{"formula": "Sr3CoIrO6", "sg": "R-3c", "xc": "DFT-PBEsol", "a [Å]": 9.551, "length of lattice vector c [Å]": 11.00, "theoretical density [g/cc]": 6.992, "nearest-neighbor distance averaged over all atoms [Å]": 2.147, "measured": "a = 9.621, c = 11.154 Å (X-ray powder diffraction)"}
{"formula": "Ga2Al2N3As", "sg": "P3m1", "xc": "DFT-PBE", "calculated energy gap [eV]": 0.00}
{"formula": "Sr2MnReO6", "sg": "Fm-3m", "xc": "DFT-PBEsol", "remark": "doubtful", "net spin moment [μ_B/atom]": 0.15, "measured": "Sr2MnReO6 (double perovskite, P21/c): saturation moment per atom 0.28 μB (4.2 K, at 5 T)"}
{"formula": "AlBP2", "sg": "Amm2", "xc": "PBE+D3(BJ)", "formation enthalpy [eV atom⁻¹]": 0.22}
{"formula": "In4PAsSb2", "sg": "R3m", "case": "-1% biaxial strain in the (0001) plane", "xc": "DFT-PBEsol", "out-of-plane strain normal to (0001) [%]": 0.631}
{"formula": "chalcopyrite copper gallium ditelluride", "case": "(001)-plane biaxial strain: -0.8%", "xc": "r2SCAN+D3(BJ)-ATM", "calculated direct band gap [eV]": 0.829, "measured": "unstrained CuGaTe2 (chalcopyrite, I-42d): band gap 1.24 eV"}
{"formula": "KMgYN2", "sg": "P-4m2", "case": "at 4 GPa", "xc": "DFT-PBEsol", "softest optical mode frequency at q = 0 (negative if unstable) [1/cm]": 68.58, "⟨ε∞⟩": 4.864, "directionally averaged long-wavelength refractive index": 2.206}
{"formula": "PbGe5", "sg": "P2_1", "xc": "WC", "remark": "doubtful: it includes the strain energy of another functional's geometry", "formation enthalpy [eV atom⁻¹]": 0.18}
{"formula": "PbTi2SnO6", "sg": "P4/mmm", "xc": "r2SCAN+rVV10", "remark": "doubtful: it includes the strain energy of another functional's geometry", "formation enthalpy [eV atom⁻¹]": -2.51}
{"formula": "L12 TiPd3", "sg": "Pm-3m", "xc": "DFT-PBE", "compression modulus [GPa]": 180}
{"formula": "hexagonal NiSe", "sg": "P63/mmc", "case": "+2% biaxial strain in the (0001) plane, other dimensions held", "xc": "DFT-PBEsol", "nearest-neighbor distance averaged over all atoms [Å]": 2.501, "shortest center-to-vertex distance in the Se coordination polyhedron [Å]": 2.501, "longest Se–X distance (X = first-shell neighbor) [Å]": 2.501}
{"formula": "SnSi2CO8", "sg": "C2", "xc": "MACE-MPA-0+D3(BJ) (machine-learned potential)", "volume per atom [A^3/atom]": 11.9}
{"formula": "Ge2Si", "sg": "I-4m2", "case": "(001)-plane biaxial strain: +2%", "xc": "GFN1-xTB (tight binding)", "remark": "without LO-TO splitting", "maximum zone-center phonon frequency (no LO-TO splitting) [1/cm]": 312}
{"formula": "ZrTa2HfN4", "sg": "Cmmm", "case": "at 3 GPa", "xc": "DFT-PBEsol", "DOS within ~0.2 eV of EF [states/eV per atom]": 0.380}
{"formula": "β-chromium heminitride", "case": "(0001)-plane biaxial strain: +0.75%", "xc": "DFT-PBEsol", "volume per atom [A^3/atom]": 9.4, "measured": "unstrained Cr2N (P-31m): volume 9.97 Å³/atom (diffraction)"}
{"formula": "PbTiO3", "sg": "R3m", "xc": "GW (G0W0@PBE)", "calculated direct band gap [eV]": 3.752}